revPBE+D3 run on 1T-titanium disulphide finished: volume = 17 Å³/atom; vs expt.: volume 19.14 Å³/atom (diffraction)
PBE+U run on cubic ZrW₂O₈ (zirconium tungstate) in P2₁3, cubic finished: volume = 18 Å³/atom; vs expt.: volume 17.44 Å³/atom (diffraction)
PBEsol run on hcp elemental erbium finished: bulk modulus = 46 GPa; vs expt.: bulk modulus 44.4 GPa (hcp, 300 K)
r2SCAN run on tetragonal KO2 in I4/mmm finished: cohesive energy = 3.09 eV per atom